r2SCAN predicts that Ba2BiNbO6 [Amm2] (at 7.5 GPa) has a V/N of 15 A^3/atom.
PBEsol predicts that L10 CoPt (at 4.5 GPa) has a V/N of 13 A^3/atom. When CoPt (P4/mmm) at ambient pressure is measured, the volume is 13.34 Å³/atom (diffraction).
r2SCAN+D3(BJ)-ATM gives YSc4N5 [I4/m, No. 87] a V/N of 12 A^3/atom.
CHGNet 0.3.0 (machine-learned potential) predicts that AlCu [R-3m, No. 166] has a V/N of 14 A^3/atom. In experiments on AlCu (C2/m), the volume is 14.03 Å³/atom (diffraction).
PET-OMAD-S+D3(BJ) (machine-learned potential) gives ordered MgS0.5Se0.5 [R3m, No. 160] a V/N of 24 A^3/atom.
PBE predicts that ordered Sn0.75Si0.25O2 [Pmmm, No. 47] (-2% biaxial strain in the (010) plane) has a V/N of 11 A^3/atom.
PET-OMAD-S (machine-learned potential) gives Hf2TiMoN4 [R3m, No. 160] (+1.5% biaxial strain in the (11-20) plane) a V/N of 11 A^3/atom.
CHGNet 0.3.0 (machine-learned potential) predicts that SrCaC2O6 [Pmc21] (+1.5% biaxial strain in the (001) plane) has a V/N of 13 A^3/atom. Experimentally, unstrained SrCaC2O6 (Pmc21) has a volume of 12.24 Å³/atom (diffraction).
PET-OMat-S (machine-learned potential) gives PtNi3GeSi3 [Pm] (-1% biaxial strain in the (010) plane) a V/N of 13 A^3/atom.
r2SCAN predicts that ordered Ba0.5Sr0.5GeO3 [P4/mmm, No. 123] has a V/N of 12 A^3/atom.
MACE-MPA-0 (machine-learned potential) predicts that Nb3Ru2Al7 [Fmmm, No. 69] (-1.5% biaxial strain in the (100) plane) has a V/N of 15 A^3/atom.
PBE+U predicts that Eu2NiP3 [Pnma, No. 62] has a V/N of 21 A^3/atom.
EAM (force field) predicts that NiCu2 [I4/mmm] has a V/N of 12 A^3/atom.
PBE predicts that silver ferrite (AgFeO2) [Cmcm, No. 63] (+1% uniaxial strain along [100]) has a V/N of 13 A^3/atom. In the lab, unstrained AgFeO2 (R-3m) shows a volume of 12.39 Å³/atom (diffraction).
revPBE predicts that ordered Mg0.5Zn0.5F2 [Cmmm, No. 65] has a V/N of 12 A^3/atom.
PBEsol gives GeSi5N8 [R-3m] a V/N of 9 A^3/atom.
rev-vdW-DF2 gives HfSnO4 [Cmmm] (+2% uniaxial strain along [100]) a V/N of 13 A^3/atom.
PBE predicts that HfTi3VN5 [Cm] has a V/N of 10 A^3/atom.
GFN1-xTB (tight binding) predicts that ordered Ge0.75Si0.25 [C2/m, No. 12] (-1.6% biaxial strain in the (100) plane) has a V/N of 23 A^3/atom.
PET-MAD-S 1.6 (machine-learned potential) predicts that AuIn4 [Ccce] (+2% biaxial strain in the (010) plane) has a V/N of 25 A^3/atom.
PBE predicts that Mo4Ag [Fmmm, No. 69] (+3% uniaxial strain along [010]) has a V/N of 16 A^3/atom.
PBEsol gives Fe2Co6NiSi3 [I4/mmm, No. 139] (-1% uniaxial strain along [100]) a V/N of 11 A^3/atom.
optB88-vdW predicts that Sn2AsF [Pmn21, No. 31] has a V/N of 27 A^3/atom.
PET-OMat-S (machine-learned potential) gives Fe13Ni3 [P4/mmm] a V/N of 12 A^3/atom.
PBE gives ordered VMoGe1.5Si2.5 [Amm2, No. 38] a V/N of 14 A^3/atom.
PET-OMat-S (machine-learned potential) gives cubic perovskite SrNbO3 [Pm-3m, No. 221] (-2.4% biaxial strain in the (001) plane) a V/N of 13 A^3/atom. When unstrained SrNbO3 (Pnma) is measured, the volume is 13.07 Å³/atom (diffraction).
PET-OMAD-S (machine-learned potential) gives hexagonal diamond Si [P63/mmc] (-1% biaxial strain in the (10-10) plane) a V/N of 20 A^3/atom. Experimentally, unstrained Si (Fd-3m) has a volume of 20.02 Å³/atom (298 K, diffraction).
PET-OMAD-S (machine-learned potential) predicts that hcp Ag [P63/mmc] (-0.5% uniaxial strain along [0001]) has a V/N of 17 A^3/atom. In the lab, unstrained Ag (P63/mmc) shows a volume of 17.81 Å³/atom (diffraction).
rigid-ion Morse (force field) predicts that ordered Sn0.5Ge0.25Si0.25O2 [Pmmm, No. 47] has a V/N of 10 A^3/atom.
PBEsol predicts that tetragonal barium titanate [P4mm, No. 99] (+0.8% biaxial strain in the (100) plane) has a V/N of 13 A^3/atom. When unstrained BaTiO3 (P4mm) is measured, the volume is 12.81 Å³/atom (298 K, diffraction).
GFN1-xTB (tight binding) gives GaAl4As5 [Imm2] a V/N of 22 A^3/atom.
PBEsol predicts that RuCoAl2 [Fm-3m, No. 225] has a V/N of 12 A^3/atom.